CdRh2O4 [Fd-3m] by r2SCAN meta-GGA => shear modulus of elasticity 44 GPa, modulus of elasticity in tension 122 GPa
MnFeCo6(113) [P4/mmm] by r2SCAN meta-GGA => E_surf 2.5 J/m2
TmCuMo2O8 [C2/c] by r2SCAN meta-GGA => average volume per atom 11 Å³ per atom
In2Ga4O9 [P-3c1] by TASK => calculated VBM–CBM gap 3.7 eV
NbRuB [Pmma], (311) surface by r2SCAN meta-GGA => E_surf 2.8 J/m2
Bi2MoO6 [Aea2] by HSE06 hybrid DFT => calculated VBM–CBM gap 3.5 eV [observed: Bi2MoO6 (Pca21): band gap 2.8 eV]
Sr2MgAs2 [Ibam] by r2SCAN+rVV10 => average volume per atom 28 Å³ per atom
chalcopyrite ZnSiSb2, gap: own, wavelength: 193, period: 100, width: 30, height: 150 by Meep, on r2SCAN+rVV10 => ER of the wire-grid polarizer (WGP) at 193 nm 13.6 dB, transmittance of the wire-grid polariser at a wavelength of 193 nm 31 %
6H-BaFeO3 [P63/mmc] by r2SCAN meta-GGA => ΔHf -2.2 eV/atom
Cu2B2Se3S [C2] by r2SCANh => average volume per atom 16 Å³ per atom
AlSiSe3 [R-3] by r2SCAN meta-GGA => ΔHf -0.7 eV/atom
HoIrSi2(131) [Cmcm] by r2SCAN meta-GGA => work function φ 4.2 eV
β-NaFeO2-type MgSnN2(010) by r2SCAN meta-GGA => E_surf 1.8 J/m2
Sc4CSb2 [I4/mmm] by r2SCAN meta-GGA => density 4.93 g/cm3, E_hull (compound itself excluded from the hull) -22 meV atom⁻¹, cohesive energy Ec 5.11 eV/atom, Fermi-level density of states 0.70 per eV per atom
Ru2O5 [C2/c] by r2SCAN meta-GGA => stabilisation energy of non-collinear magnetic order with respect to the lowest-energy collinear order 0.0 meV per magnetic atom, non-collinear energy gain ΔE at fixed cell and atomic positions 0.0 meV per magnetic atom, energy gain of noncoplanar order over the lowest coplanar or collinear state 0.0 meV per magnetic atom, energy gain ΔE of the lowest spin order identified, collinear or noncollinear, vs. the candidate's own order 0.0 meV per magnetic atom, m_net per magnetic atom (spins free to rotate) 0.00 μ_B, magnetization allowing for noncollinear spins 0.00 T
A15 Mo3Ir(211) by GGA-PBEsol => work function φ 4.6 eV
Ba2Cu(AsO4)2 [C2/m] by r2SCAN+U => B0 59 GPa
thiospinel MgCr2S4 by r2SCAN meta-GGA => calculated VBM–CBM gap 1.7 eV
LaMoO4 [P21/c] by r2SCANh, of the electrons alone, at long wavelengths => index of refraction (n) 2.343, optical birefringence 0.323
Nb3Se4 [P63/m] by DFT-LDA => shear modulus of elasticity 52 GPa, modulus of elasticity in tension 132 GPa
CsTeSe3 [P21/c] by perturbation theory (r2SCAN) => high-frequency dielectric constant ε∞ used in the AMSET calculation 8.4
orthorhombic SiAs2 by r2SCAN+rVV10 => average volume per atom 23 Å³ per atom [observed: SiAs2 (Pa-3): volume 18.21 Å³/atom (diffraction)]
TiCr3Mn2B4 [Amm2] by r2SCAN meta-GGA => highest magnetic moment on any atom 2.49 μ_B, μ0M 0.00 T, magnitude of the spin polarisation of the Fermi-level density of states 0.00 %, energy advantage of parallel spin alignment over the best alternative arrangement -11 meV per magnetic atom
Re3Fe13 [Amm2] by r2SCAN+DMFT at 600 K with a fixed double counting => resistivity change with the assumed scattering rate scaled by 0.1 11 %, paramagnetic PF (DMFT, 600 K) 0.1 μW/(cm K²), paramagnetic DMFT electronic thermal conductivity at 600 K 20.6 W m-1 K-1